Computed values

crystal	space group	system	theory	remark	result	experiment
orthorhombic TiSi2O6	C222, orthorhombic	at a pressure of 4 GPa	rigid-ion Morse (force field)	without LO-TO splitting	ω_max(Γ) 1110 cm⁻¹	-
monoclinic Hg6Sn2Se7Te	Pm, monoclinic	-	GGA-PBEsol	-	electronic DOS in a window of about ±0.4 eV centered on the Fermi energy 0.264 states/eV per atom	-
MoFe	P4/mmm	-	r2SCAN meta-GGA	-	electronic DOS in a window of about ±0.2 eV centered on the Fermi energy 0.654 states/eV per atom; spin polarization P close to the Fermi level -37.58 %; largest single-site spin moment (m_max) 2.803 Bohr magnetons	-
rock-salt TaN	-	-	DFT-LDA	-	volume 10.2 Å3/atom	TaN (P6/mmm): volume 11.28 Å³/atom (diffraction)
LiH	Fm-3m	+2% biaxial strain in the (001) plane	GGA-PBEsol	-	volume 8.1 Å3/atom	unstrained LiH (Fm-3m): volume 8.16 Å³/atom (diffraction)
trigonal Hf2ZrBC2	P3m1, trigonal	+2% axial strain in the [0001] direction	PET-OMAD-S (machine-learned potential)	-	elastic strain energy 4.498 meV per atom; uniaxial stress (+ tensile, − compressive) 5.642 GPa	-
rhombohedral GaF3	-	-	GGA-PBEsol	-	volume 11.7 Å3/atom	volume 11.77 Å³/atom (293 K, diffraction)
cubic K2PtBr6	-	-	DFT-LDA	without LO-TO splitting	ω_max(Γ) 248 cm⁻¹	highest zone-centre phonon 251 cm⁻¹ (cubic, powder, infrared and INS)
trigonal Ir2Pd2GeSi	P3m1, trigonal	biaxially strained by +1.5% in the (10-10) plane	MACE-MPA-0 (machine-learned potential)	-	volume 15.4 Å3/atom	-
SrAlSn	P-6m2	on the lattice of SrAlGe	GGA-PBEsol	-	lowest zone-center optical phonon frequency (negative if imaginary) -79.96 cm⁻¹	-
tetragonal CsCu4S3	P4/mmm, tetragonal	-	PET-OMat-S (machine-learned potential)	-	volume 19.1 Å3/atom	-
monoclinic PbCd3Se2Te2	Cm, monoclinic	-	MACE-MPA-0 (machine-learned potential)	-	E_f -0.47 eV per atom	-
monoclinic Al3B5N4P4	Cm, monoclinic	uniaxial ε_[100] = -4.5%, ε⊥ = 0	PBE+D3(BJ)	-	average nearest-neighbor distance 1.699 Å; min. Al–1NN distance 1.844 Å; largest Al–ligand distance in the first coordination shell 2.375 Å	-
B1 InSb	-	-	GGA-PBEsol	-	isotropic Poisson ratio (VRH) 0.387	InSb (sphalerite, F-43m): Poisson's ratio 0.27
SiO2	I4/mmm	+1.5% biaxial strain in the (001) plane	GGA-PBE	-	elastic strain energy 4.047 meV per atom; average in-plane stress (tensile positive) 2.503 GPa	-
GeGaSbTe4	-	nanosheet	GGA-PBE	doubtful	VBM depth below vacuum 5.01 eV	-
orthorhombic Pt3Fe	Cmmm, orthorhombic	biaxially strained by +3% in the (001) plane	GGA-PBE	-	electronic DOS in a window of about ±0.2 eV centered on the Fermi energy 0.986 states/eV per atom; spin polarization P close to the Fermi level -33.73 %; largest single-site spin moment (m_max) 3.290 Bohr magnetons	unstrained Pt3Fe (Cu3Au type, Pm-3m): ordered moment 3.3 μB (for Fe, atomically ordered, neutron diffraction)
monoclinic TlInTe5	C2, monoclinic	-	PBE0	-	calculated band gap 1.24 eV	-
rhombohedral GeS	R3m, rhombohedral	-	HSEsol	-	calculated lowest direct bandgap 0.642 eV	GeS (Pnma): smallest direct gap 1.7 eV (single crystal, 20 K, photoreflectance)
hexagonal Mg17La2	P6_3/mmc, hexagonal	biaxially strained by -1% in the (11-20) plane	GGA-PBE	-	volume 24.5 Å3/atom	unstrained Mg17La2 (P63/mmc): volume 25.05 Å³/atom (diffraction)
orthorhombic EuCo3Si2	Imma, orthorhombic	-	PBE+U	-	calculated lowest unoccupied minus highest occupied band energy on the Brillouin-zone sampling grid (can exceed the band gap, 0 if smaller than 0.1 eV) 0.00 eV	-
PtNi3Ge4	Pm	+2.25% biaxial strain in the (100) plane	MACE-MPA-0 (machine-learned potential)	-	elastic strain energy 4.351 meV per atom; average in-plane stress (tensile positive) 2.067 GPa	-
hexagonal CuMgSe2	P-6m2, hexagonal	using the CuMgS2 cell parameters	PBE+D3(BJ)	-	average nearest-neighbor distance 2.330 Å; avg. 1NN shell distance (Se site) 2.349 Å	-
rhombohedral InS	R3m, rhombohedral	using the InSe cell parameters	DFT-LDA	doubtful: the gap is so narrow that the bands may be crossed or inverted	calculated lowest direct bandgap 0.142 eV	unstrained InS (orthorhombic, Pnnm): smallest direct gap 2.58 eV (single crystal, 10 K, optical absorption)
trigonal VSnS4	P3m1, trigonal	-	MACE-MPA-0+D3(BJ) (machine-learned potential)	-	lowest zone-center optical phonon frequency (negative if imaginary) 11.88 cm⁻¹	-
rhombohedral ZrTiN2	R-3m, rhombohedral	-	LDA (VWN)	-	electronic DOS in a window of about ±0.2 eV centered on the Fermi energy 0.389 states/eV per atom	-
VNbO4	Cmmm	+3% biaxial strain in the (001) plane, other dimensions held	GGA-PBEsol	-	electronic DOS in a window of about ±0.2 eV centered on the Fermi energy 0.531 states/eV per atom; spin polarization P close to the Fermi level 80.95 %; largest single-site spin moment (m_max) 1.532 Bohr magnetons; elastic strain energy 27.53 meV per atom; average in-plane stress (tensile positive) 13.10 GPa	-
triclinic LiMnO2	P-1, triclinic	-	LDA+U	-	largest single-site spin moment (m_max) 3.448 Bohr magnetons	LiMnO2 (Pmmn): ordered moment 3.69 μB (for Mn, 11 K, neutron powder diffraction)
wurtzite AlN	P63mc	+1.2% uniaxial strain along [11-20]	GGA-PBE	-	elastic strain energy 1.454 meV per atom; uniaxial stress (+ tensile, − compressive) 3.719 GPa	-
trigonal In5GaTe2Se4	P3m1, trigonal	-	HSE06@PBE	doubtful: the gap is so narrow that the bands may be crossed or inverted	calculated lowest direct bandgap 0.140 eV	-
L21 Ni2MnGe	-	-	GGA-PBE	-	electronic DOS in a window of about ±0.2 eV centered on the Fermi energy 0.672 states/eV per atom; average band velocity magnitude at EF 4.053 10⁵ m/s; spin polarization P close to the Fermi level -23.87 %; largest single-site spin moment (m_max) 3.356 Bohr magnetons	-
In3AlAs4	Cm	+0.75% shear strain between [001] and [010]	CHGNet 0.3.0 (machine-learned potential)	-	elastic strain energy 0.031 meV per atom; shear component of the stress tensor 0.020 GPa	-